Simulation summary

formula; space group; experimental value; functional; volume [Å³ per atom]
Ag2Al7; P-31m; -; DFT-r2SCAN; 16.2
MnO4Pb2; P-421c; volume = 14.98 Å³/atom (diffraction); r2SCAN+U; 15.3
BeFeO4Si; R-3; -; r2SCAN+U; 10.6
CaO8ThV2; I-4; -; r2SCAN+U; 12.6
Cu4Ge; I4/m; -; DFT-r2SCAN; 12.2
Li2TeO3; P-1; Li2TeO3 (C2/m): volume = 27.53 Å³/atom (diffraction); r2SCAN+D4; 13.3
Al4As5Ga; R3m; -; DFT-r2SCAN; 22.9
BHfInIr6; P4/mmm; -; DFT-r2SCAN; 14.5
dimolybdenum boride; Fddd; Mo2B (I4/mcm): volume = 12.15 Å³/atom (diffraction); DFT-r2SCAN; 12.2
InK3Sb2; Ibam; -; r2SCAN+rVV10; 38.9
vacancy-ordered double perovskite cesium tellurium bromide; -; volume = 35.71 Å³/atom (diffraction); r2SCAN+rVV10; 35.6
Li4Nb3O12Ta; R3; -; DFT-r2SCAN; 10.6